Calculated properties

1. hexagonal gallium(III) phosphide: PET-OMat-S (machine-learned potential) volume per atom 20.9 Å³/atom; vs measured: GaP (F-43m): volume = 20.24 Å³/atom (diffraction)
2. Sr2RhAuN in No. 123: DFT-HSE06 volume per atom 22.0 Å³/atom
3. Ga4BiSb3S8 in No. 166: PET-OMat-S (machine-learned potential) volume per atom 23.5 Å³/atom
4. CoAg2Al2 in No. 69: SevenNet-0 (machine-learned potential) volume per atom 15.7 Å³/atom
5. tetragonal BiOCl in P4/nmm: DFT (LDA) volume per atom 18.0 Å³/atom; vs measured: volume = 18.59 Å³/atom (diffraction)
6. Zr6ON in No. 149: DFT-r2SCAN volume per atom 18.2 Å³/atom
7. Zr5Ta3C4 in No. 8: MS-PBEl volume per atom 15.8 Å³/atom
8. Hg2Zn2S2TeSe in No. 8: DFT-r2SCAN volume per atom 25.5 Å³/atom
9. K2MgSnS4 in No. 121: PBE0-1/3 volume per atom 25.2 Å³/atom
10. Os4Ga in I4/m: optPBE-vdW volume per atom 14.6 Å³/atom
11. molybdenum dinitride in No. 187: r2SCAN+SOC volume per atom 9.4 Å³/atom
12. Co2AgCu in R-3m: DFT-r2SCAN volume per atom 12.9 Å³/atom
13. Zn2PAt in No. 122: DFT-PBEsol volume per atom 26.0 Å³/atom
14. Mg5Zn in R32: DFT-PBEsol volume per atom 20.7 Å³/atom
15. Y4N3 in R-3m: MACE-MPA-0 (machine-learned potential) volume per atom 17.4 Å³/atom
16. YPtPdIn in No. 216: DFT-PBEsol volume per atom 18.8 Å³/atom
17. V5MoMn4 in P4/mmm: DFT-PBEsol volume per atom 12.0 Å³/atom
18. Pb2SeTe in Pmn21: DFT-r2SCAN volume per atom 32.6 Å³/atom
19. Ir4SnPb3 in No. 44: DFT-PBEsol volume per atom 20.2 Å³/atom
20. Au2Ag3 in No. 12: PET-OMAD-S (machine-learned potential) volume per atom 16.7 Å³/atom
21. Cs3RbGe2Cl6Br2 in No. 38: GAM volume per atom 36.8 Å³/atom
22. CaAu2GeS4 in No. 23: PET-OMAD-S (machine-learned potential) volume per atom 22.6 Å³/atom
23. Hf2CuGe2 in No. 12: PET-MAD-S 1.6 (machine-learned potential) volume per atom 16.7 Å³/atom
24. Ga4Al2PSb4As in No. 1: DFT-HSE06 volume per atom 26.3 Å³/atom
25. Sc2InN3 in No. 139: DFT-HSE06 volume per atom 11.7 Å³/atom
26. Rb2Bi2O5 in No. 1: DFT-PBEsol (remark: doubtful: a reported test of magnetic order or of stability may not show what is said of it) volume per atom 20.8 Å³/atom
27. Y5Cu4Al in No. 123: PET-OMat-S (machine-learned potential) volume per atom 21.4 Å³/atom
28. Fe2CoPt3 in No. 65: SevenNet-0 (machine-learned potential) volume per atom 13.4 Å³/atom
29. La3Ag3In in No. 2: DFT-r2SCAN volume per atom 28.1 Å³/atom
30. Zr4Pd3PtSnGeSi2 in No. 8: DFT-PBEsol volume per atom 19.2 Å³/atom
31. Mg2Rh3In in Cmmm: DFT-PBEsol volume per atom 15.2 Å³/atom
32. K2In2IBr5 in No. 1: DFT-HSE06 volume per atom 38.9 Å³/atom